Calculated properties

AgK3Se2O8 [P-3m1, no. 164]
functional: HSEsol
theoretical electronic band gap: 3.74 eV

GeBi2Te4 [R-3m], sheet, 2 layers
functional: DFT (LDA)
energy of cleavage: 0.34 J m⁻²

(100)-oriented BiInNi2 surface [Pmn2_1, no. 31], 6.0 Å thick film
functional: PET-OMat-S (machine-learned potential)
surface energy: 0.89 J m⁻²

Ca2OsH6 [Fm-3m], (111) surface, 4.1 Å film
functional: PBE0@PBE
electron affinity χ: 0.62 eV

Sn2HfS5Se [P3m1, no. 156], neutral hafnium on the tin site (next to 6 S), periodic cell with 36 atoms
functional: r2SCAN+D3(BJ)
average displacement of first-nearest-neighbor atoms away from the defect site: -0.007 angstrom
max. displacement of host atoms: 0.013 angstrom

(10-10)-oriented TiHf2C3 surface [P-3m1, no. 164], 11.1 Å thick film
functional: DFT (r2SCAN)
DOS near E_F (about ±0.2 eV): 0.420 states/eV per atom

In2Pd, (010)-oriented film, thickness ≈ 7 Å, indexed as {100} in the underlying tetragonal cell, Sn substituted for the outermost In
functional: DFT-PBEsol
work function φ: 4.30 eV

(0001)-oriented β-Si3N4 surface [P6_3/m, no. 176], 7.3 Å thick film
functional: PBEsol+D3(BJ)
electron affinity χ: 3.88 eV
expt.: Si3N4 (amorphous): electron affinity = 2 eV

ZrHf3O8 [P2/m]
functional: PBE0@PBE
theoretical max. energy gap near E_F: 6.468 eV
theoretical E_gap (HOMO-LUMO): 6.468 eV

AlAu2Mn [Fm-3m, no. 225], neutral gold vacancy, 32-atom supercell, referenced to the pure elements
functional: DFT-PBE
energy of formation: 0.94 eV

Zr3CN2 [I4/mmm, no. 139]
functional: DFT-PBEsol
a-axis lattice constant: 3.244 angstrom
lattice parameter c: 13.83 angstrom

(010)-oriented ordered InAs0.5Sb0.5 surface [Cm, no. 8], 5.7 Å thick film
functional: DFT-PBEsol
theoretical electronic band gap: 0.00 eV
expt.: InAs0.5Sb0.5 (alloy, zinc blende, F-43m): band gap = 0.11 eV (film, 5 K, magneto-infrared transmission)

2H-WTe2 [P63/mmc], sheet, 1 layer
functional: PBE+rVV10L
energy of cleavage: 0.34 J m⁻²

ferroelectric NbLiO3
functional: PET-OMat-S+D3(BJ) (machine-learned potential)
volume: 10.7 Å³/atom
expt.: volume = 10.62 Å³/atom (300 K, diffraction)

In2ZnTe3Se [Cm, no. 8]
functional: DFT-PBE
remark: doubtful: it includes the strain energy of another functional's geometry
mixing energy relative to ZnIn2Se4 and ZnIn2Te4 in the I-42m structure: 6.310 meV atom⁻¹

GaInSc2N4 [Cmmm, no. 65]
functional: PET-OMAD-S+D3(BJ) (machine-learned potential)
volume: 10.9 Å³/atom

Si4H, free-standing 2D crystal, outermost H replaced by Cl
functional: SCAN
electron affinity χ: 4.90 eV

MoSe2, free-standing 2D crystal
functional: SCAN
E_vac − E_VBM: 5.54 eV

(111)-oriented Sn2Au surface [Fm-3m, no. 225], 11.5 Å thick film
functional: revPBE
remark: doubtful
DOS near E_F (about ±0.2 eV): 0.400 states/eV per atom

ZnSiCS [R3m, no. 160], free-standing 2D crystal, 5-layer slab
functional: r2SCAN+D3(BJ)
DOS near E_F (about ±0.2 eV): 0.171 states/eV per atom

(001)-oriented orthorhombic NiSi surface [Pnma, no. 62], 11.0 Å thick film
functional: DFT-PBEsol
mean nearest-neighbor separation: 2.258 angstrom
separation of the film's two opposite outermost atomic planes: 9.557 angstrom
shortest interatomic distance: 2.222 angstrom

GaIn2YN4 [Cm, no. 8], neutral gallium vacancy, periodic cell with 32 atoms
functional: DFT (r2SCAN)
remark: doubtful
total magnetic moment per cell: 3 μB

(110)-oriented InP surface, 10.5 Å thick film
functional: PET-OMAD-S (machine-learned potential)
surface energy: 0.70 J m⁻²
expt.: surface energy = 0.86 J/m² (single crystal, (110) face, indentation bend fracture)

GaInSSe [Cm, no. 8], free-standing 2D crystal, 2-layer slab
functional: PBE0@PBE
theoretical min. direct gap: 2.830 eV